DFT results

Calculations on Li3Ni2O6Rh (C2) with r2SCAN+U yield a largest atomic moment of 1.61 μB, a magnetisation of 0.22 T and a size of the spin polarisation at Fermi level of 100 %. With DFT (r2SCAN), we obtain for 4H-barium manganese trioxide a largest atomic moment of 2.42 μB, a magnetisation of 0.00 T and a lead of parallel spins over the best other order of -88 meV per magnetic atom. As measured, BaMnO3 (P63cm) has an ordered moment of 1.31 μB (for Mn, at 1.7 K, by neutron diffraction, on a powder). Calculations on MnO7P2 (P2_1) with DFT (r2SCAN) yield a largest atomic moment of 2.46 μB, a magnetisation of 0.00 T and a lead of parallel spins over the best other order of -5 meV per magnetic atom. With r2SCAN+U, we obtain for GeLa2MnO6 (Pn-3) a largest atomic moment of 4.14 μB, a magnetisation of 0.00 T and a lead of parallel spins over the best other order of -16 meV per magnetic atom. Calculations on FHMnO (Pmn2_1) with r2SCAN+U yield a largest atomic moment of 4.26 μB, a magnetisation of 0.00 T and a lead of parallel spins over the best other order of -25 meV per magnetic atom. Calculations on iron(III) oxyfluoride (FeOF) (P2_1/c) with r2SCAN+U yield a largest atomic moment of 3.84 μB, a magnetisation of 0.00 T and a lead of parallel spins over the best other order of -246 meV per magnetic atom. Experimentally, FeOF (tetragonal, P42/mnm) has an ordered moment of 4.8 μB (for Fe, neutron diffraction). Calculations on B2CNi2U (I4/mmm) with DFT (r2SCAN) yield a largest atomic moment of 1.63 μB, a magnetisation of 0.00 T, a size of the spin polarisation at Fermi level of 0.0 % and a lead of parallel spins over the best other order of -72 meV per magnetic atom. Calculations on Co4F13K3 (I4/mmm) with DFT (r2SCAN) yield a largest atomic moment of 2.85 μB and a magnetisation of 0.00 T. Calculations on Al4FeW (F222) with DFT (r2SCAN) yield a largest atomic moment of 2.36 μB, a magnetisation of 0.27 T, a size of the spin polarisation at Fermi level of 94 % and a lead of parallel spins over the best other order of 130.9 meV per magnetic atom. With DFT (r2SCAN), we obtain for U2Pt2Sn (P4/mbm) a largest atomic moment of 2.18 μB, a magnetisation of 0.00 T, a size of the spin polarisation at Fermi level of 0.0 % and a lead of parallel spins over the best other order of -23 meV per magnetic atom. With DFT (r2SCAN), we obtain for Ag2FeO6Te (P1) a largest atomic moment of 3.21 μB, a magnetisation of 0.00 T and a lead of parallel spins over the best other order of -12 meV per magnetic atom. With r2SCAN+U, we obtain for O4TiW (I4_1md) a largest atomic moment of 0.92 μB, a magnetisation of 0.35 T and a lead of parallel spins over the best other order of 7.9 meV per magnetic atom. Calculations on Co3Zn (Pm-3m) with DFT (r2SCAN) yield a largest atomic moment of 1.87 μB, a magnetisation of 1.34 T, a size of the spin polarisation at Fermi level of 67 % and a lead of parallel spins over the best other order of 107 meV per magnetic atom. Calculations on COYb (C2/m) with r2SCAN+rVV10 (remark: the magnetic order is undecided) yield a largest atomic moment of 0.92 μB, a magnetisation of 0.29 T and a lead of parallel spins over the best other order of 0.0 meV per magnetic atom. With r2SCAN+U, we obtain for lithium nickel dioxide (LiNiO2) (C2/m) a largest atomic moment of 1.42 μB, a magnetisation of 0.35 T, a size of the spin polarisation at Fermi level of 100 % and a lead of parallel spins over the best other order of 7 meV per magnetic atom. Calculations on CoH6Na4 (Im-3m) with DFT (r2SCAN) yield a largest atomic moment of 0.49 μB, a magnetisation of 0.00 T, a size of the spin polarisation at Fermi level of 0.0 % and a lead of parallel spins over the best other order of -10 meV per magnetic atom. With DFT (PBE), we obtain for manganese metatitanate-II a largest atomic moment of 3.88 μB, a magnetisation of 0.00 T and a lead of parallel spins over the best other order of -83 meV per magnetic atom. In the lab, MnTiO3 (R3c) shows an ordered moment of 3.9 μB (for Mn, 2 K, neutron diffraction). With DFT (r2SCAN), we obtain for quadruple perovskite Cu3NaO12V4 a largest atomic moment of 0.50 μB, a magnetisation of 0.00 T and a size of the spin polarisation at Fermi level of 100 %. With DFT (r2SCAN), we obtain for CsFe4KO7 (P6_3mc) a largest atomic moment of 3.50 μB, a magnetisation of 0.00 T and a lead of parallel spins over the best other order of -391 meV per magnetic atom. With DFT (r2SCAN), we obtain for Hf2CoAl3 (R-3m) a largest atomic moment of 1.37 μB, a magnetisation of 0.00 T, a size of the spin polarisation at Fermi level of 0.0 % and a lead of parallel spins over the best other order of -43 meV per magnetic atom. With r2SCAN+rVV10, we obtain for γ-iron(III) oxyhydroxide (Cmc2_1) a largest atomic moment of 3.81 μB, a magnetisation of 0.00 T and a lead of parallel spins over the best other order of -178 meV per magnetic atom. Experimentally, FeO(OH) (Pnma) has an ordered moment of 3.64 μB (for Fe, at 65 K, by neutron diffraction, on a powder). Experimentally, FeO(OH) (α, goethite, Pnma) has a saturation magnetisation of 0.0025 T (298 K, approximate, weak ferromagnetism of antiferromagnet). Calculations on Bi3CaEuLi5 (I4mm) with r2SCAN+rVV10 yield a largest atomic moment of 6.94 μB, a magnetisation of 0.00 T and a lead of parallel spins over the best other order of -3 meV per magnetic atom. With r2SCAN+U, we obtain for F15Ti3V2 (P2/m) (remark: the magnetic order is undecided) a largest atomic moment of 1.62 μB, a magnetisation of 0.00 T and a lead of parallel spins over the best other order of -24 meV per magnetic atom. Calculations on Ba5Br2O9Ru2 (P6_3/mmc) with r2SCAN+rVV10 yield a largest atomic moment of 1.38 μB, a magnetisation of 0.00 T and a lead of parallel spins over the best other order of -56 meV per magnetic atom. With DFT (PBE), we obtain for double perovskite Ca2MnO6Re a largest atomic moment of 3.44 μB, a magnetisation of 0.34 T, a size of the spin polarisation at Fermi level of 31 % and a lead of parallel spins over the best other order of 59 meV per magnetic atom. In the lab, it shows an ordered moment of 4.35 μB (for Mn, at 2 K, by neutron diffraction, on a powder). With r2SCAN+rVV10, we obtain for Li2EuSn (Fm-3m) a largest atomic moment of 6.85 μB, a magnetisation of 0.96 T, a size of the spin polarisation at Fermi level of 86 % and a lead of parallel spins over the best other order of 4.5 meV per magnetic atom. Calculations on CoFe2MnO6 (R3) with r2SCAN+U yield a largest atomic moment of 3.90 μB, a magnetisation of 0.47 T and a lead of parallel spins over the best other order of -79 meV per magnetic atom. Calculations on Li2Ni3RuO8 (P-1) with r2SCAN+U (remark: the magnetic order is undecided) yield a largest atomic moment of 1.44 μB, a magnetisation of 0.00 T and a lead of parallel spins over the best other order of -16 meV per magnetic atom. With DFT (r2SCAN), we obtain for K2V2O5 (Fdd2) a largest atomic moment of 0.70 μB, a magnetisation of 0.15 T, a size of the spin polarisation at Fermi level of 100 % and a lead of parallel spins over the best other order of 27 meV per magnetic atom. With r2SCAN+rVV10, we obtain for Co3P2Tc (P2_1/m) a largest atomic moment of 1.43 μB and a size of the spin polarisation at Fermi level of 0.0 %. With DFT (r2SCAN), we obtain for Fe2Mn2PdZn (Cm) a largest atomic moment of 3.69 μB, a magnetisation of 0.00 T, a size of the spin polarisation at Fermi level of 0.0 % and a lead of parallel spins over the best other order of -59 meV per magnetic atom. Calculations on Cr3O8V2 (P1) with DFT (r2SCAN) yield a largest atomic moment of 2.33 μB, a magnetisation of 0.00 T and a lead of parallel spins over the best other order of -37 meV per magnetic atom.